DFT results

| crystal | space group | case | method | remark | result | measured |
|---|---|---|---|---|---|---|
| monoclinic sodium cobalt iodide (Na2Co5I12) | P2/m, #10 | - | r2SCAN+U | - | calculated minimum vertical gap between the valence and conduction bands 2.21 eV | - |
| hexagonal intermetallic Ho3Mg3PtIn2 | P-62m, #189 | element: H | r2SCAN meta-GGA | 4f levels left out | mean binding energy of hydrogen atoms occupying interstitial voids 0.38 eV atom⁻¹; relative volume change on filling with hydrogen 0.2 %; moles of H atoms taken up per mole of host formula units 1; ΔE vs. competing phases (H-filled host) 56 meV atom⁻¹; magnitude of the volume change per added H atom 0.3 Å3 | - |
| RbK3Cl4 | Im-3m | - | a fit to the RPA's screening (on r2SCAN's bands) | - | range-separation parameter μ 1.32 Å⁻¹ | - |
| 2H-AlP | - | - | HSE06 hybrid DFT | - | calculated minimum vertical gap between the valence and conduction bands 3.20 eV; density 2.34 g/cc; formation energy ΔEcp relative to the most competing phases -563 meV atom⁻¹ | AlP (F-43m): smallest direct gap 3.62 eV (experimental value from Madelung's handbook), density 2.38 g/cm³ (298 K) |
| tetragonal NbSiS | P4/nmm, #129 | - | r2SCAN+rVV10 | - | enthalpy of formation -0.83 eV atom⁻¹ | - |
| open-framework Si (Si24) | Cmcm, #63 | - | r2SCAN meta-GGA | - | bulk modulus K 84 GPa | bulk modulus 91 GPa (powder, synchrotron X-ray diffraction in a diamond anvil cell) |
| cubic thallium silver copper fluoride (Tl2AgCuF6) | Fm-3m, #225 | - | r2SCANh | - | largest atomic magnetic moment 1.18 Bohr magnetons; saturation magnetization 0.00 T; min(E_non-FM) − EFM -31 meV per magnetic atom | - |
| monoclinic TaOIBr | C2/m, #12 | - | DD-r2SCANH with spin-orbit coupling | - | lowest direct band-to-band transition energy minus band gap in DD-r2SCANH 0.20 eV | - |
| rhombohedral barium lanthanum bismuth oxide (Ba2LaBiO6) | R-3, #148 | - | r2SCAN meta-GGA | - | average volume per atom 17.1 A^3/atom | - |
| trigonal niobium nitride (Nb2N) | P-3m1, #164 | - | r2SCAN+rVV10 | - | density 8.13 g/cc; formation energy ΔEcp relative to the most competing phases 134 meV atom⁻¹; cohesion energy 7.08 eV atom⁻¹; density of states at the Fermi level 0.40 per eV per atom | Nb2N (phase not stated): density 8.08 g/cm³ |
| orthorhombic sodium copper magnesium selenide (NaCuMg3Se4) | Pmm2, #25 | - | r2SCAN meta-GGA | - | average volume per atom 25.6 A^3/atom | - |
| tetragonal lithium rhodium oxide (Li4RhO4) | P4_2/mnm, #136 | - | r2SCAN meta-GGA | - | density 3.29 g/cc; formation energy ΔEcp relative to the most competing phases 164 meV atom⁻¹; cohesion energy 4.12 eV atom⁻¹ | - |
| monoclinic VCsCl2F | C2/m, #12 | - | r2SCAN+rVV10 | - | density 3.77 g/cc; formation energy ΔEcp relative to the most competing phases 21 meV atom⁻¹; cohesion energy 4.26 eV atom⁻¹ | - |
| tetragonal intermetallic PtPb2 | I4/mcm, #140 | - | r2SCAN meta-GGA | - | density 14.15 g/cc; formation energy ΔEcp relative to the most competing phases 61 meV atom⁻¹; cohesion energy 3.94 eV atom⁻¹; density of states at the Fermi level 0.48 per eV per atom | - |
| trigonal magnesium platinum bromide (Mg2PtBr2) | P-3m1, #164 | - | r2SCAN+rVV10 | - | magnetic moment per atom 0.00 μ_B/atom | - |
| hexagonal barium lead fluoride (BaPb2F6) | P-6, #174 | - | PBE0 | - | calculated VBM–CBM gap 6.11 eV | - |
| B19 IrW | - | - | DFT (PBE) | - | magnetic moment per atom 0.00 μ_B/atom | - |
| triclinic nickel iron fluoride (NiFeF6) | P-1, #2 | - | r2SCAN+U | - | average volume per atom 12.3 A^3/atom | - |
| tetragonal Fe2La2O3S2 | I4/mmm, #139 | - | HSE06 hybrid DFT | - | calculated VBM–CBM gap 2.83 eV | - |
| triclinic Li8Sb2O10 | P-1, #2 | - | r2SCAN meta-GGA | - | density 4.05 g/cc; formation energy ΔEcp relative to the most competing phases 46 meV atom⁻¹; cohesion energy 4.19 eV atom⁻¹ | - |
| hexagonal lithium silver phosphide (Li2AgP) | P6_3/mmc, #194 | - | r2SCAN+rVV10 | - | average volume per atom 15.4 A^3/atom | - |
| InI | P4/nmm | - | HSE06 hybrid DFT | - | calculated VBM–CBM gap 1.33 eV | - |
| cubic thallium vanadium selenide (Tl3VSe4) | I-43m, #217 | - | r2SCAN meta-GGA | - | enthalpy of formation -0.66 eV atom⁻¹ | - |
| triclinic NaKS2O7 | P1, #1 | - | r2SCAN meta-GGA | - | density 2.40 g/cc; formation energy ΔEcp relative to the most competing phases 32 meV atom⁻¹; cohesion energy 4.25 eV atom⁻¹ | - |